Crystal, Space group, System, measured, Method, Remark, Computed energy band gap [eV]
PtBa2O4, "Cmmm, orthorhombic", -, -, GW (G0W0 from HSE06), -, 2.57
Ba2LiAuAs2, P-6m2, -, -, r²SCAN, -, 0.00
Ba3Sb2, P-3m1, on the lattice of Ba3Bi2, -, GGA-PBEsol, -, 0.19
ZnLaSi, "P-6m2, hexagonal", "+3% biaxial strain in (0001), no Poisson relaxation", -, HSE, -, 0.00
LuNaO2, "P63/mmc, hexagonal", uniaxial strain ∥ [1-100]: +1%, -, DFT-LDA, -, 3.30
As2OSe2, "C2/m, monoclinic", -, -, rVV10, -, 1.01
PdBaO3, "C2/m, monoclinic", -, -, DD-PBE0, -, 3.33
ScInSeTe2, "R-3m, rhombohedral", -, -, r2SCAN+rVV10, -, 0.45
PtRhIrNb, "Pmmm, orthorhombic", -, -, PBEsol+SOC, -, 0.00
GeO (germanium(II) oxide), "P213, cubic", -, -, DSH, -, 3.76
Ge5Si3, Cm, -1% biaxial strain in the (010) plane, -, GFN1-xTB (tight binding), -, 0.22
ZnCd4Te5, "I-4m2, tetragonal", -, "Cd0.8Zn0.2Te (alloy, F-43m): optical gap 1.57 eV (300 K, transmission cut-on energy, optical transmission)", N12, -, 0.72
ZnHg4S5, "I-4m2, tetragonal", uniaxial strain ∥ [100]: +1%, -, GGA-PBEsol, -, 0.00
GeSi2, Imma, -, -, HSE, -, 1.05
NbRu3, P63/mmc, on the lattice of WRu3, "unstrained NbRu3 (phase not stated): band gap 0 eV (a metal, no gap)", r2SCAN+rVV10, -, 0.00
InSnO2, R-3m, -, -, HISS+SOC, -, 0.00
Y2O3 (yttrium(III) oxide), "Pbcn, orthorhombic", under an applied pressure of 15 GPa, "Y2O3 (cubic, Ia-3) at ambient pressure: band gap 5.6 eV", HSE, -, 6.11
TiCs2TeO6, "Fm-3m, cubic", -, -, HSE, -, 1.99
SnLa3Mg2, "Cmmm, orthorhombic", -, -, HSE, -, 0.00
ZnAgPt2, "P4/mmm, tetragonal", under an applied pressure of 6 GPa, -, AM05, -, 0.00
VNb2, P-3m1, -, -, LAK, -, 0.00
Al7P3As4, "R3m, rhombohedral", with the lattice vectors of Ga7P3As4, -, GGA-PBEsol, -, 1.13
AlCuCOCl4, "P-1, triclinic", uniaxial strain ∥ [100]: +1%, -, HSE06+D3(BJ), doubtful: the cell may not be fully relaxed, 5.52
Rh7Ti, "Fm-3m, cubic", +1% (001) biaxial strain, -, WC, -, 0.00
Al2InB2As5, "R3m, rhombohedral", -, -, PBE0-1/3, -, 1.44
magnesite (MgCO3), R-3c, at 5 GPa, -, optPBE-vdW, -, 5.09
NiAs-type barium monoxide, "P63/mmc, hexagonal", -, BaO (Fm-3m): band gap 3.95 eV, HSE, -, 3.77
Ni2CoPt6Zn3, "C2/m, monoclinic", -, -, HSE03, -, 0.00
ZrSc2Se4, "Cmmm, orthorhombic", -, -, HSE, -, 0.00
W2HgZn3O8, "P1, triclinic", uniaxial strain ∥ [001]: +2.4%, -, HSE, -, 2.07
Li6S2Se, "I4/mmm, tetragonal", +0.75% (001) biaxial strain, -, HSE, -, 4.12
chalcopyrite ZnSnN2, I-42d, -1% biaxial strain in the (001) plane, -, HSE, -, 1.23